Calculated properties

Compound	Symmetry	System	Functional	Remark	Result	lab value
HfTi2GeO8	Imm2	same cell size and shape as HfSn2GeO8	DD-r²SCANH	-	calculated band gap Eg 3.3 eV	-
RbLiWO4	I-4	-3.6% uniaxial deformation along [001]	DFT (PBEsol)	without LO-TO splitting	top zone-centre optical mode 944 1/cm	-
Sn3PbSSe2Te	Pmm2	-	DFT (PBEsol)	-	average volume per atom 27 Å^3/atom	-
β-BaZn2As2	I4/mmm	-	hybrid DFT (HSE06)	-	calculated minimum direct band gap 0.826 eV	-
Hf3ZrC2N2	P4mm	on the lattice of Hf3TiC2N2	HSE12s	-	density of electronic states g(E) within roughly 0.2 eV on either side of the Fermi level 0.157 states/eV per atom	-
Li3Hg2In3Te8	P-4	-	r²SCAN+rVV10+SOC	-	calculated minimum direct band gap 0.929 eV	-
MoC	Cmcm	at 8 GPa	DFT (r2SCAN)	-	maximum distance from Mo to its first-shell neighbors 2.141 Å; volume change -4.789 %	-
Mg6NPSb2	Fm-3m	-	r²SCAN+rVV10	-	calculated minimum direct band gap 1.074 eV	-
TiNb2Mo3	Cmm2	under biaxial strain of +3.6% in the (100) plane, other dimensions fixed	hybrid DFT (HSE06)	-	density of electronic states g(E) within roughly 0.2 eV on either side of the Fermi level 0.832 states/eV per atom; elastic strain energy 57.06 meV atom⁻¹; average in-plane stress (tensile positive) 14.18 GPa	-
Sn2Si3Ge3	Cm	-	PET-OMat-S (machine-learned potential)	-	average volume per atom 25 Å^3/atom	-
Ca2SiSe5	Cm	-	hybrid DFT (HSE06)	doubtful	harmonic mean of the directional hole effective masses 0.635 m₀	-
Cu2ZnSiS4	Pmn21	at 2.5 GPa	DFT (r2SCAN)	without LO-TO splitting	top zone-centre optical mode 532 1/cm	-
Ga2SSe2	Cm	-	DFT (LDA)	doubtful: it includes the strain energy of another functional's geometry	formation enthalpy -0.6 eV per atom	-
NaLi3Be2Te3S	Cm	-	hybrid DFT (HSE06)	-	highest zone-center phonon frequency of the computed cell 558.0 1/cm	-
primitive-mixed CuAu CZTS	-	ε_biax = -3.6% in the (001) plane	DFT (LDA)	-	average volume per atom 18 Å^3/atom	unstrained Cu2ZnSnS4 (I-4): volume = 20.02 Å³/atom (293 K, diffraction)
BaGa2Al4	Cmmm	-	PET-OMAD-S (machine-learned potential)	-	shear modulus (VRH average) 23.81 GPa; Hill Young's modulus EH 62.03 GPa; Poisson's ratio from the Hill-averaged bulk and shear moduli 0.303; longitudinal sound velocity vl (polycrystalline) 4.356 km/s; shear sound speed (polycrystalline) 2.317 km/s; elastic Debye temperature θD 281.3 K	-